First-principles data

| Formula | Space group | Case | Method | Remark | Result | measured |
|---|---|---|---|---|---|---|
| C10H10I2CdN6O2 | P-1 | - | rVV10 | - | calculated minimum direct band gap 1.617 eV | - |
| BaCa2N4SrZn2 | Amm2, no. 38 | - | r²SCAN0 | - | calculated minimum direct band gap 2.292 eV | - |
| C4H9PO4Se | Pc | at 2 GPa | GW (G₀W₀@HSE06) | - | calculated minimum direct band gap 6.881 eV | - |
| chalcopyrite As2SiZn | - | -1.2% biaxial strain in the (110) plane | GW (G₀W₀@HSE06) | - | calculated minimum direct band gap 1.757 eV | unstrained As2SiZn (chalcopyrite, I-42d): smallest direct gap 2.13 eV (298 K) |
| Ge2Sb2Se5 | Cm, no. 8 | +0.5% uniaxial strain along [100] | GW (G₀W₀@HSE06) | doubtful | calculated minimum direct band gap 0.248 eV | - |
| Ga3Al3Sb2PAs3 | Cm | - | optB88-vdW | - | calculated minimum direct band gap 1.119 eV | - |
| AsBePRb4 | R3m, no. 160 | - | r²SCANh | - | calculated minimum direct band gap 1.752 eV | - |
| AuRbTe2Zn | Cmme, no. 67 | - | r²SCANh | - | calculated minimum direct band gap 2.718 eV | - |
| W2Mo2S2Te5Se | Cm | +3% biaxial strain in the (001) plane, other dimensions held | rev-vdW-DF2 | - | calculated minimum direct band gap 0.949 eV | - |
| C22H10Cl4N2 | P-1, no. 2 | at 2 GPa | DD-RSH-CAM | - | calculated minimum direct band gap 2.849 eV | - |
| C3H6S | P21/c | at 1.5 GPa | HSE06+D3(BJ) | - | calculated minimum direct band gap 2.926 eV; harmonic average of the effective mass of holes over crystal directions 2.426 m_0 | - |
| GeMg2O4 | C2/m, no. 12 | on the lattice of Mg2SnO4 | mTASK | doubtful: a control may not isolate what it is meant to, or may not be quite as described | calculated minimum direct band gap 5.222 eV | GeMg2O4 (spinel, Fd-3m): optical gap 5.1 eV (film, spectroscopic ellipsometry) |
| S | P3_221, no. 154 | +3% biaxial strain in the (11-20) plane | HSE06+D3 | - | calculated minimum direct band gap 3.298 eV; harmonic average of the effective mass of holes over crystal directions 1.513 m_0; strain-induced change in total energy 9.944 meV per atom; average of the two in-plane principal stresses (tension taken as positive) 1.996 GPa | - |
| Ag2GeS3 | Cmc2_1, no. 36 | +1.6% biaxial strain in the (100) plane | evGW0@r²SCAN | - | calculated minimum direct band gap 1.859 eV | unstrained Ag2GeS3 (Cmc21): smallest direct gap 2.13 eV (powder, UV-vis diffuse reflectance) |
| C4H5NO4Se | P-1 | +2.4% uniaxial strain along [010] | vdW-DF3-opt1 | - | calculated minimum direct band gap 2.507 eV | - |
| CaCd2SSe2 | Imm2, no. 44 | - | HISS+SOC | - | calculated minimum direct band gap 2.566 eV; harmonic average of the effective mass of holes over crystal directions 1.154 m_0 | - |
| CdClI | P2_1/m, no. 11 | - | DFT-LDA | - | calculated minimum direct band gap 2.216 eV | - |
| C4CsCu2K | P4/mmm, no. 123 | - | HSE06 hybrid DFT | - | calculated minimum direct band gap 2.957 eV; median optical transition energy 6.159 eV | - |
| Ge3Si | P-4m2, no. 115 | - | HSE06 hybrid DFT | - | calculated minimum direct band gap 1.256 eV | - |
| Br2CdCl2K2 | I4/mmm, no. 139 | - | HSE06 hybrid DFT | - | calculated minimum direct band gap 4.227 eV | - |
| 4H-ZnS | P63mc | -2% uniaxial strain along [1-100] | B3PW91 | - | calculated minimum direct band gap 3.553 eV | unstrained ZnS (4H, P63mc): band gap 3.85 eV |
| Ca4SSe3 | Cmmm, no. 65 | - | DFT-LDA | - | calculated minimum direct band gap 1.765 eV | - |
| Al2BaO6Zr | R32, no. 155 | - | QSGW | - | calculated minimum direct band gap 5.899 eV | - |
| Co2Si3W | P-4m2, no. 115 | +1.6% biaxial strain in the (001) plane | r²SCANh | - | calculated minimum direct band gap 1.174 eV | - |